Crystal, Symmetry, Case, experimental value, Theory, Remark, Result
YNbO4, "P-4m2, no. 115", -, -, DFT (PBEsol), doubtful, hole effective mass (harmonic mean over directions) 1.369 m_0
In3GaP4, "Amm2, no. 38", (001)-plane biaxial strain: +1.5%, "In0.75Ga0.25P (P63mc): band gap = 1.6 eV (nanostructure, 10 K, photoluminescence assigned to band-to-band emission)", HSE06@PBE, -, theoretical energy gap 1.20 eV
NiMo, P-6m2, -, -, WC, -, atomic volume 13.1 Å³ per atom
La4TiV2O12, "P1, no. 1", -, -, PBE+U, -, lattice parameter a 5.571 angstrom; lattice constant b 5.597 angstrom; cell length c 9.325 angstrom
Nb7Ni6, "R-3m, no. 166", -, -, DFT (PBE), -, density of states N(E) averaged over approximately EF ± 0.4 eV 1.046 states/eV per atom
Ti4AlN3 MAX phase, -, (0001)-plane biaxial strain: -1%, unstrained Ti4AlN3 (P63/mmc): volume = 11.33 Å³/atom (diffraction), PET-MAD-S 1.6 (machine-learned potential), -, atomic volume 11.1 Å³ per atom
LaScSi, "I4/mmm, no. 139", in the unit cell of LaScGe, -, DFT (PBEsol), -, average distance from each atom to its closest neighbor 2.973 angstrom; mean distance between the silicon site and the 9 closest atoms 3.056 angstrom
Pb2SeTe, "P4/mmm, no. 123", -, -, DFT (r2SCAN), -, effective mass of electrons 0.15 m_0
Ge3S2Se, "I4/mmm, no. 139", -, -, PET-MAD-S 1.6 (machine-learned potential), -, formation energy per atom -0.15 eV atom⁻¹
Sr2FeH6, Fm-3m, -, -, GW (G₀W₀@PBE), -, "theoretical direct gap Eg,dir 2.444 eV"
SnGe2SiO8, "P2/m, no. 10", -, -, DFT (PBEsol), -, formation energy per atom -1.97 eV atom⁻¹
TaVCo2, "P4/mmm, no. 123", -, -, DFT (PBEsol), -, atomic volume 12.5 Å³ per atom
HfSiC2, "R3m, no. 160", shear strain of +2.25% between the [11-20] and [1-100] directions, -, HSE06@PBE, -, "theoretical direct gap Eg,dir 2.114 eV"
Ti2N, "P-3m1, no. 164", -, -, DFT (PBEsol), -, lowest zone-center optical phonon frequency (negative if imaginary) 196.2 cm⁻¹
ScAlO3, C2/m, -, "ScAlO3 (perovskite, Pnma): density = 4.28 g/cm³", DFT-LDA, -, ρ_calc 3.945 g cm⁻³; average distance from each atom to its closest neighbor 1.898 angstrom; lattice parameter a 10.86 angstrom; lattice constant b 2.964 angstrom; cell length c 6.497 angstrom; β angle of the conventional unit cell 105.0 deg
thortveitite-type In2Ge2O7, C2/m, at 10 GPa, In2Ge2O7 (C2/m) at ambient pressure: band gap = 4.43 eV, GW (G₀W₀@PBE), -, theoretical energy gap 3.92 eV